Calculated properties

When Al(Sn) in a sheet of SnGeS2 (dopant: Al, 12.5%) is calculated with LDA (remark: doubtful), the work function φ is 4.20 eV.
When the (100) face of rutile germanium dioxide (film thickness 11.1 Å) is calculated with PBEsol, the surface formation energy is 1.05 J/m2.
We ran PET-OMat-S+D3(BJ) (machine-learned potential) on tetragonal CsPbBr2Cl (P4/mmm) and found that its average volume per atom is 39.9 Å³ per atom.
When the (110) face of tetragonal MoGeSi (I4mm) (film thickness 6.9 Å) is calculated with PBE, the surface formation energy is 1.88 J/m2.
We ran optB86b-vdW on a (100) film of PdNiInSb (about 7 Å thick (on the ordered crystal's own axes)) and found that its D(E) averaged from about 0.2 eV below to about 0.2 eV above EF is 0.441 states/eV per atom.
We ran MACE-MPA-0 (machine-learned potential) on neutral Si(Ti) in cubic titanium orthosilicate (TiSiO4) (F-43m) (24 atoms per supercell, pure elements as reference) and found that its ΔEf is 1.07 eV.
We ran HSEsol on the (100) face of rutile-type silica (film thickness 4.2 Å) and found that its calculated bandgap is 6.53 eV. As measured, bulk SiO2 (P42/mnm) has an optical gap of 8.75 eV (single crystal, 290 K, optical absorption threshold).
When the (010) face of orthorhombic SrSnS3 (Pnma) (film thickness 5.8 Å) is calculated with PBE0@PBE, the calculated bandgap is 3.34 eV.
We ran PBE+D3(BJ) on an atomically thin sheet of Janus SnSSe (P3m1) (1-layer) and found that its calculated bandgap is 0.94 eV. In experiments on SnSSe (alloy, P-3m1), the band gap is 1.59 eV (nanostructure, diffuse reflectance).
We ran PET-OMat-S (machine-learned potential) on the (100) face of orthorhombic Ir2Co (Immm) (film thickness 5.3 Å) and found that its surface formation energy is 2.67 J/m2.
When the (100) face of monoclinic HfZrSi2 (P21/m) (film thickness 10.6 Å) is calculated with PBE, the work function φ is 3.62 eV.
We ran PBEsol on the (11-20) face of rhombohedral Sc3InN4 (R-3m) (film thickness 8.0 Å) and found that its surface formation energy is 2.58 J/m2.
When the (001) face of monoclinic RuCo (P2/m) (film thickness 19.1 Å) is calculated with PBE, the average nearest-neighbor distance ⟨dNN⟩ is 2.526 Å, the slab thickness d between the centres of the outermost atoms is 16.94 Å and the minimum interatomic distance is 2.483 Å.
We ran PBEsol on HfTiCSi (Pmn21) (remark: without LO-TO splitting) and found that its highest optical phonon frequency at Γ is 582 cm^-1.
We ran LDA on orthorhombic Sc2AlInN4 (Pmm2) and found that its highest zone-center phonon frequency of the computed cell is 674.7 cm^-1.
When the (100) face of matlockite PbFCl (film thickness 4.1 Å) is calculated with PBEsol, the ionisation energy is 7.01 eV.